{"compound": "KErS2", "space_group": "R-3m", "method": "HSE06", "remark": "4f levels left out", "calculated least direct gap [eV]": 4.08}
{"compound": "SrZn2Ge2", "space_group": "P-3m1", "method": "r2SCAN", "energy of formation [eV per atom]": -0.24}
{"compound": "cobalt(III) oxyhydroxide (CoO(OH))", "space_group": "R3m", "method": "r2SCAN", "density [g/cm³]": 4.97, "energy above competing phases [meV/atom]": -26, "cohesive energy [eV/atom]": 4.43, "measured": "CoO(OH) (NaHF2 type, R-3m): density 4.92 g/cm³ (X-ray density, X-ray powder diffraction)"}
{"compound": "Na₄Mn₄P₃N", "space_group": "P4mm", "method": "r2SCAN", "energy of formation [eV per atom]": -0.60}
{"compound": "BiZnO2Cl", "space_group": "P21/m", "method": "HSE06+D3", "calculated least direct gap [eV]": 5.13, "density [g/cm³]": 6.51, "energy above competing phases [meV/atom]": 73}
{"compound": "TmAu3", "space_group": "C2/m", "method": "PBE", "bulk modulus [GPa]": 111}
{"compound": "LiV₄O₅", "space_group": "Pm", "method": "r2SCAN+U", "volume [Å³ per atom]": 9.6}
{"compound": "Li₂Ca", "space_group": "P6/mmm", "method": "r2SCAN", "calculated band gap [eV]": 0.00}
{"compound": "K2MnIrO6", "space_group": "Fm-3m", "method": "PBE", "volume [Å³ per atom]": 11.7}
{"compound": "KClO2", "space_group": "Cmcm", "method": "r2SCAN", "calculated band gap [eV]": 2.64}
{"compound": "CsNi₃Sn₅", "space_group": "P6/mmm", "method": "r2SCAN", "energy of formation [eV per atom]": -0.21}
{"compound": "monazite-type anhydrous calcium sulfate", "method": "a fit to the RPA's screening (on r2SCAN's bands)", "inverse range of the screening [Å⁻¹]": 1.48}
{"compound": "K₂V₃O₅", "space_group": "Cm", "method": "r2SCAN+U", "net moment [μB per atom]": 0.00}
{"compound": "Ti2Bi", "space_group": "I4/mmm", "method": "r2SCAN", "shear modulus [GPa]": 34, "Young's modulus [GPa]": 89}
{"compound": "ordered As₂Te₀.₅Se₂.₅", "space_group": "P-1", "method": "HSE06", "calculated least direct gap [eV]": 1.90, "calculated band gap with spin-orbit coupling [eV]": 1.78, "measured": "As2Te0.5Se2.5 (alloy, amorphous): optical gap 1.13 eV (298 K, photon energy where absorption coefficient is about 8 cm-1, optical transmission)"}
{"compound": "covellite CuS", "space_group": "P63/mmc", "method": "PBE", "net moment [μB per atom]": 0.00}
{"compound": "NaAl₂PS₆", "space_group": "I4/mcm", "method": "r2SCAN", "bulk modulus [GPa]": 19}
{"compound": "CsLiHgS₂", "space_group": "I-4m2", "method": "r2SCAN", "energy of formation [eV per atom]": -1.05}
{"compound": "lead ferrotantalate (Pb₂FeTaO₆)", "space_group": "C2/m", "method": "r2SCAN+U", "largest atomic moment [μB]": 3.76, "magnetisation [T]": 0.00, "lead of parallel spins over the best other order [meV per magnetic atom]": -73, "measured": "Pb2FeTaO6 (alloy, R3m): ordered moment 3.08 μB (for Fe, 10 K, neutron powder diffraction)"}
{"compound": "Mn₂TlAsTe", "space_group": "Cmcm", "method": "r2SCAN", "net moment [μB per atom]": 0.00}
{"compound": "Cu₂InAlS₄", "space_group": "I-4", "method": "r2SCAN", "net moment [μB per atom]": 0.00}
{"compound": "LiZn₂InSe₄", "space_group": "Pc", "method": "derived from G0W0 with the Wannier-Mott model (from r2SCAN)", "calculated mismatch between the optical gap and 2.5 eV [eV]": 0.19}
{"compound": "Na3MoRh2As3", "space_group": "P21/m", "method": "the learned potential PET-MAD, at its own relaxed structure and not DFT's", "volume in a learned potential, at its own relaxed structure [Å³ per atom]": 19.49, "formation energy in a learned potential, at its own relaxed structures [eV per atom]": -0.518, "energy above rivals in a learned potential, at its own relaxed structures [meV per atom]": 26}
{"compound": "ZrTi₂Nb₆", "space_group": "P-3m1", "method": "PBE", "net moment [μB per atom]": 0.00}
{"compound": "La₅Re₂O₁₂", "space_group": "C2/m", "method": "r2SCAN", "volume [Å³ per atom]": 15.4}
{"compound": "dirubidium tungstate (Rb₂WO₄)", "space_group": "C2/m", "method": "HSE06", "energy of formation [eV per atom]": -2.19}
{"compound": "Ag2MnIn", "space_group": "Fm-3m", "method": "r2SCAN", "energy of formation [eV per atom]": -0.02}
{"compound": "Sr2CaBr6", "space_group": "Pnnm", "method": "r2SCAN+rVV10", "volume [Å³ per atom]": 35.4}
{"compound": "MnMo₂O₄", "space_group": "Cmcm", "method": "r2SCAN+U", "net moment [μB per atom]": 0.00}
{"compound": "LuOTe", "space_group": "I4/mmm", "method": "PBE", "density [g/cm³]": 8.15, "energy above competing phases [meV/atom]": 103, "cohesive energy [eV/atom]": 5.50, "states at Fermi level [per eV per atom]": 0.05}
{"compound": "LiTaS₃", "space_group": "Cm", "method": "r2SCAN", "density [g/cm³]": 4.64, "energy above competing phases [meV/atom]": -6, "cohesive energy [eV/atom]": 4.90}
{"compound": "sodium trifluorocuprate perovskite", "method": "r2SCAN", "density [g/cm³]": 4.08}